First-principles data

Within LDA+U, a neutral missing U atom in tetragonal Li₃UO₄ (I4/mmm) (supercell size: 40 atoms) is found to have a theoretical widest gap near the Fermi level of 2.474 eV and a theoretical gap between filled and empty levels of 0.202 eV.
Cd substituting for In (site 3 of 3) in In6AlPSb6 (P1) (1 in 12) was studied in HSE06 (remark: doubtful: the cell isn't fully relaxed), where its theoretical widest gap near the Fermi level equals 0.591 eV and its theoretical gap between filled and empty levels equals 0.000 eV.
monoclinic AuCuSeS₃ (P2₁/m) was studied in r2SCAN, where its theoretical widest gap near the Fermi level equals 0.527 eV and its theoretical gap between filled and empty levels equals 0.527 eV.
Within PBEsol, Mg on the Li site (site 2 of 2) in hexagonal dilithium peroxide (1 out of 16) is found to have a theoretical widest gap near the Fermi level of 1.425 eV and a theoretical gap between filled and empty levels of 0.000 eV. In experiments on undoped LiO (P63/mmc), the optical gap is 3.0 eV (powder, 295 K, UV/Vis diffuse reflectance).
Pb on the Si site (site 2 of 4) in 8H-carborundum (P6₃mc) (12.5% Pb doping) was studied in DD-PBE0, where its theoretical widest gap near the Fermi level equals 0.820 eV and its theoretical gap between filled and empty levels equals 0.820 eV. Measurements on undoped SiC (8H, P63mc) find a band gap of 2.86 eV (indirect, exciton gap).
Sr2ZnSb2 (Cmc21) was studied in r2SCAN, where its theoretical widest gap near the Fermi level equals 0.763 eV and its theoretical gap between filled and empty levels equals 0.763 eV.
In on the Ga site in orthorhombic Y₃GaS₆ (Cmc2₁) (1 out of 4) was studied in DD-r2SCANH, where its theoretical widest gap near the Fermi level equals 3.544 eV and its theoretical gap between filled and empty levels equals 3.544 eV. In the lab, undoped Y3GaS6 (Cmc21) shows a band gap of 2.88 eV (powder, optical absorption edge).
Within HSEsol, Fr2NaTlCl6 (Fm-3m) is found to have a theoretical widest gap near the Fermi level of 3.119 eV and a theoretical gap between filled and empty levels of 3.119 eV.
A neutral P-on-As antisite in trigonal B₆P₂AsSb₃ (P3m1) (supercell size: 48 atoms) was studied in HSE06, where its theoretical widest gap near the Fermi level equals 0.994 eV and its theoretical gap between filled and empty levels equals 0.994 eV.
Within HSE06, monoclinic NaSrBO₃ (sodium strontium orthoborate) (P2₁/c) is found to have a theoretical widest gap near the Fermi level of 5.621 eV and a theoretical gap between filled and empty levels of 5.621 eV.
A neutral Cd-on-Ga antisite in trigonal CdGa₂SiO₆ (P3̄m1) (supercell size: 40 atoms) was studied in PBEsol, where its theoretical widest gap near the Fermi level equals 0.791 eV and its theoretical gap between filled and empty levels equals 0.000 eV.
In7AlSb8 (P1) was studied in r2SCAN+D4, where its theoretical widest gap near the Fermi level equals 0.314 eV and its theoretical gap between filled and empty levels equals 0.314 eV.
Within HSE06, Lu on the Ti site in rutile titania (1 out of 8) (remark: doubtful: a missing or small moment may come from starting with too little spin, or none) is found to have a theoretical widest gap near the Fermi level of 3.345 eV and a theoretical gap between filled and empty levels of 0.000 eV. Experimentally, undoped TiO2 (rutile, P42/mnm) has a band gap of 3.1 eV.
A neutral Se-on-Te antisite (site 1 of 2) in Pb6SSe3Te2 (P4mm) (24-atom cell) was studied in HSE06, where its theoretical widest gap near the Fermi level equals 0.800 eV and its theoretical gap between filled and empty levels equals 0.800 eV.
Within r2SCAN+D3(BJ), Na on the Ti site in 1T-titanium(IV) sulfide (1 out of 9) is found to have a theoretical widest gap near the Fermi level of 0.326 eV and a theoretical gap between filled and empty levels of 0.000 eV. In experiments on undoped TiS2 (1T, P-3m1), the band gap is 0.17 eV.
Within LDA, chalcopyrite AgGaS2 (I-42d) is found to have a theoretical widest gap near the Fermi level of 0.767 eV and a theoretical gap between filled and empty levels of 0.767 eV. Experimentally, it has a band gap of 2.7 eV (77 K, photoluminescence excitation).
Zn on the Si site (site 1 of 2) in keatite (silicon dioxide) (1 out of 12) was studied in LDA, where its theoretical widest gap near the Fermi level equals 4.155 eV and its theoretical gap between filled and empty levels equals 0.594 eV. In experiments on undoped SiO2 (α-quartz, P3121), the band gap is 8.9 eV.
A neutral Zn vacancy in ZnInGeN3 (P21) (36-atom cell) was studied in r2SCAN+D3(BJ), where its theoretical widest gap near the Fermi level equals 0.367 eV and its theoretical gap between filled and empty levels equals 0.321 eV.
Within r2SCAN, CdZn4Te5 (Cm) is found to have a theoretical widest gap near the Fermi level of 1.587 eV and a theoretical gap between filled and empty levels of 1.587 eV.
Sc substituting for Ti in TiMnPtAl (F-43m) (1 in 8) was studied in HSE06, where its theoretical widest gap near the Fermi level equals 0.970 eV and its theoretical gap between filled and empty levels equals 0.000 eV.
hexagonal Na₃Ca₃AlAs₄ (P6₃mc) was studied in MS0, where its theoretical widest gap near the Fermi level equals 1.416 eV and its theoretical gap between filled and empty levels equals 1.416 eV.
triclinic Sr₂In₄O₇N (P1) (dopants close together) was studied in r2SCANh (remark: doubtful), where its theoretical widest gap near the Fermi level equals 1.328 eV.
P on the vanadium site in monoclinic lanthanum orthovanadate (12.5% P doping) was studied in HSE06, where its theoretical widest gap near the Fermi level equals 5.252 eV and its theoretical gap between filled and empty levels equals 5.252 eV. As measured, LaVO4 (P21/c) has an optical gap of 3.4 eV (roughly, from a Tauc plot that assumes an indirect gap, at room temperature, by diffuse reflectance, on a polycrystal).
Pb substituting for Se (site 1 of 2) in epsilon-InSe (P-6m2) (1 in 16) was studied in HSE06 (remark: doubtful), where its theoretical widest gap near the Fermi level equals 0.203 eV. As measured, undoped InSe (P-6m2) has a band gap of 1.31 eV (4 K, near-band-edge photoluminescence peak).